First-principles data

crystal  symmetry  theory  atomic volume [Å3/atom]  measured
AuMg3Zn2  Amm2  LDA  16.3  -
Ti5NbC3  P31m  GFN1-xTB (tight binding)  11.9  -
Cs2MgI2Cl2  I4/mmm  r²SCAN+D3(BJ)-ATM  36.6  -
TiV2C  Cmcm  HSE06  11.3  -
cubic perovskite SnHfO3  -  r2SCAN  14.0  -
K2Pt3Se4  Fmmm  vdW-DF-cx  25.6  -
Rb2KZrOF5  I4mm  HSE06  19.7  -
Ca2LaAgF8  I4/mmm  r2SCAN  14.6  -
Al3PAs2  P3m1  LDA  21.6  -
Hg3AsClI2  Pm  PET-MAD-S 1.6 (machine-learned potential)  33.4  -
LiScPt  P2_1/m  PBEsol  16.6  -
cubic InP  F-43m  Vashishta (force field)  25.3  volume = 25.03 Å³/atom (diffraction)